DFT (PBEsol) predicts that HfO$_9$Sr$_3$Ti$_2$ (#164) has a bulk modulus B$_0$ of 180 GPa. PET-OMat-S (machine-learned potential) gives MnW (#123) a bulk modulus B$_0$ of 238 GPa. r2SCAN meta-GGA gives fcc CrH$_2$ (remark: not the ground state; doubtful) a bulk modulus B$_0$ of 79 GPa. MACE-MPA-0 (machine-learned potential) predicts that B$_6$La (#221) has a bulk modulus B$_0$ of 202 GPa. As measured, B6La (Pm-3m) has a bulk modulus of 164 GPa (CaB6 type). AM05 predicts that B20 CoSi (#198) has a bulk modulus B$_0$ of 250 GPa. As measured, it has a bulk modulus of 207 GPa. MACE-MPA-0 (machine-learned potential) predicts that B$_2$NP (#115) (remark: doubtful: it relaxed to a cell whose proportions differ from the given one's by over 8%) has a bulk modulus B$_0$ of 168 GPa. DFT (PBEsol) predicts that PPb (#225) (at 4 GPa) has a bulk modulus B$_0$ of 87 GPa. MACE-MPA-0 (machine-learned potential) predicts that Al$_2$InO$_6$Sc (#146) has a bulk modulus B$_0$ of 170 GPa.